First-principles data

Task: estimate the r²SCAN result for La2Mn2Co13Br2 in P321, no. 150 (remark: the magnetic order is undecided).
Answer: largest atomic moment 3.32 μB, magnetisation 1.03 T, size of the spin polarisation at Fermi level 45 % and lead of parallel spins over the best other order 0.0 meV per magnetic atom

Task: estimate the r²SCAN result for La2Co15Br2 in P-3, no. 147 (remark: the magnetic order is undecided).
Answer: largest atomic moment 1.99 μB, magnetisation 0.96 T, size of the spin polarisation at Fermi level 48 % and lead of parallel spins over the best other order 0.0 meV per magnetic atom

Q: What does r²SCAN give for KCoO2 in P4/nmm?
A: The largest atomic moment is 2.59 μB and the magnetisation is 0.00 T.

Task: estimate the r²SCAN result for Co5Si2 in C2/m.
Answer: largest atomic moment 1.96 μB, magnetisation 1.08 T, size of the spin polarisation at Fermi level 24 % and lead of parallel spins over the best other order 64 meV per magnetic atom

Q: What does r²SCAN give for Mn6NiGaSn in P3m1, no. 156?
A: The largest atomic moment is 3.82 μB, the magnetisation is 0.00 T, the size of the spin polarisation at Fermi level is 0.0 % and the lead of parallel spins over the best other order is -157.2 meV per magnetic atom.

Q: What does r²SCAN give for LaCo2As2 in I4/mmm?
A: The largest atomic moment is 1.03 μB, the magnetisation is 0.27 T, the size of the spin polarisation at Fermi level is 4 % and the lead of parallel spins over the best other order is 5 meV per magnetic atom.
Experimentally, it has a net moment of 0.176 μB/atom (with 1.98 Co atoms per formula unit, at 10 K, from the magnetisation in a field, on a polycrystal).

Q: What does r²SCAN give for LaMnSiF in P4/mmm?
A: The largest atomic moment is 3.51 μB, the magnetisation is 0.00 T, the size of the spin polarisation at Fermi level is 0.0 % and the lead of parallel spins over the best other order is -142 meV per magnetic atom.

Q: What does r2SCAN+U give for rutile ferrous fluoride in P42/mnm, no. 136?
A: The largest atomic moment is 3.45 μB, the magnetisation is 0.00 T and the lead of parallel spins over the best other order is -19 meV per magnetic atom.
Measurements on it find an ordered moment of 4 μB (for Fe, 23 K). Measurements on FeF2 (amorphous) find a saturation moment per atom of 1.3 μB (film, approximate; saturated at high field, below 21 K, magnetization).

Task: estimate the r²SCAN result for TiMn2Be in Fm-3m.
Answer: largest atomic moment 2.62 μB, magnetisation 0.92 T and size of the spin polarisation at Fermi level 72 %

Q: What does r²SCAN give for Be4Co3S7 in I-4m2?
A: The largest atomic moment is 2.14 μB, the magnetisation is 0.00 T and the lead of parallel spins over the best other order is -197 meV per magnetic atom.